Calculated properties

PET-MAD-S 1.6 (machine-learned potential) predicts that GaAl3BP5 (space group R3m) (-1% biaxial strain in the (10-10) plane) has a strain energy per atom of 2.103 meV atom⁻¹ and an average in-plane stress (tensile positive) of -1.892 GPa.
SCAN+rVV10 predicts that L10 FePt (space group P4/mmm) has a cell volume per atom of 13.4 Å³/atom. Measurements on FePt (P4/mmm) find a volume of 13.80 Å³/atom (diffraction).
BEEF-vdW predicts that monoclinic Ti4Co2AgIn4 intermetallic (space group P2/m, No. 10) has a N(E) within ~0.4 eV of EF of 0.775 states/eV per atom.
GGA-PBEsol predicts that tetragonal Pt8Ag intermetallic (space group I4/mmm, No. 139) has a cell volume per atom of 15.3 Å³/atom.
PET-OMAD-S (machine-learned potential) gives SrTiIrGa (space group F-43m) a longitudinal wave velocity of the polycrystalline aggregate of 3.755 km s⁻¹, an aggregate shear-wave velocity VS of 1.280 km s⁻¹ and a Debye temperature derived from elastic moduli of 166.8 K.
EAM (force field) predicts that tetragonal PtAu4Ag4 intermetallic (space group I4/mmm, No. 139) has a GH of 35.78 GPa, a polycrystalline Young's modulus (Hill) of 99.42 GPa, a c11 of 218.2 GPa, a c12 of 103.2 GPa, a c13 of 134.8 GPa and a c33 of 170.0 GPa.
DFT-LDA gives monoclinic arsenic(III) sulfide (As2S3) (space group P21/m, No. 11) (at the lattice parameters of Sb2S3) a harmonic mean of the directional hole effective masses of 0.439 m_e.
CHGNet 0.3.0 (machine-learned potential) gives monoclinic molybdenum arsenide (Mo2As3) (space group C2/m, No. 12) a cell volume per atom of 17.6 Å³/atom.